Calculated properties

formula & symmetry & theory & remark & volume per atom [Å^3/atom] & measured \\
\hline
Mn2NF & R-3m & MACE-MPA-0 (machine-learned potential) & not the ground state & 14.8 & - \\
PbTiO3 (lead titanium oxide) & Amm2 & MACE-MPA-0 (machine-learned potential) & - & 13.1 & PbTiO3 (P4mm): volume = 12.63 Å³/atom (diffraction) \\
Mg2Cd2SeTe3 & C2 & PET-OMAD-S+D3(BJ) (machine-learned potential) & - & 30.8 & - \\
wurtzite GaN & P63mc & GFN1-xTB (tight binding) & - & 13.0 & volume = 11.52 Å³/atom (diffraction) \\